[SevenNet-0 (machine-learned potential)] (010) VPtNi surface [Imm2], 5.5 Å film: surface energy = 2.30 J/m2
[PET-OMAD-S+D3(BJ) (machine-learned potential)] Sb2Te3 [Pnma]: lowest optical phonon at the zone centre (negative if imaginary) = 24.45 cm⁻¹
[PBE0@PBE] r-BN [R3m], sheet, 2 layers: computed smallest direct gap = 6.683 eV; vs lab value: BN (hexagonal (h-BN), P63/mmc): smallest direct gap = 6.4 eV (film, 300 K, photocurrent spectroscopy)
[PBE+D3(BJ)] MoReS4 [Cm], sheet, 1 layer: formation energy = -0.60 eV/atom
[HSE06] Al5GaN6 [P31m], (10-10) surface, 9.4 Å film: computed smallest direct gap = 4.097 eV
[GGA-PBEsol] InScZnO4 [R3m], Sn_In, 1 in 4 (remark: doubtful): substitution energy = 0.80 eV
[PW91] Cs3CdPb2F9 [P-3m1]: formation energy = -2.67 eV/atom
[r2SCAN0] (100) ordered Zr0.5Ti0.5O2 surface [Pmma], 5.8 Å film: ionization energy = 8.09 eV